HfMn2H2 (I-4) | r2SCAN meta-GGA | largest atomic moment: 2.77 μB | magnetisation: 0.00 T | size of the spin polarisation at Fermi level: 0.00 % | lead of parallel spins over the best other order: -99 meV per magnetic atom
Mn$_3$GeC (Pm$\bar{3}$m), non-spin-polarized | r2SCAN meta-GGA | energy of formation: 0.32 eV/atom
1T-Sc2CCl2 (P-3m1) | r2SCAN meta-GGA | energy of formation: -1.82 eV/atom
alpha-Bi$_5$O$_7$I | r²SCAN+D4 | energy of formation: -1.31 eV/atom
Ir$_3$Cu$_5$ (R$\bar{3}$m) | r2SCAN meta-GGA | volume: 12.8 Å³/atom
Ti$_7$WN$_8$ (Fm$\bar{3}$m) | r2SCAN meta-GGA | energy of formation: -1.71 eV/atom
Fe$_9$BeAl$_{17}$ (I4mm) | r²SCAN+DMFT at 600 K with a fixed double counting, paramagnetic | paramagnet's gap by DMFT: 0.0 eV | largest instantaneous local moment along one axis by DMFT: 2.27 μB | lasting local moment by DMFT: 1.90 μB
NaAl$_5$P$_4$Te$_2$ (I$\bar{4}$m2) | HSE06 hybrid DFT | calculated band gap: 0.98 eV
Ti$_2$Fe$_2$Co$_2$SnGe (P$\bar{4}$m2) | r2SCAN meta-GGA | energy of formation: -0.29 eV/atom
FeV2O4 (I41/amd) | r²SCANh | volume: 10.7 Å³/atom; vs observed: FeV2O4 (Fd-3m): volume = 10.79 Å³/atom (diffraction)
Fe$_6$CoIrPt(01$\bar{1}$2) slab (P$\bar{3}$m1) | r2SCAN meta-GGA | surface energy: 2.46 J/m2
Sc$_3$SiB$_4$ (P$\bar{6}$m2) | r2SCAN meta-GGA | density: 3.51 g/cm³ | energy above competing phases: 116 meV/atom | cohesive energy: 5.95 eV/atom | states at Fermi level: 0.44 per eV per atom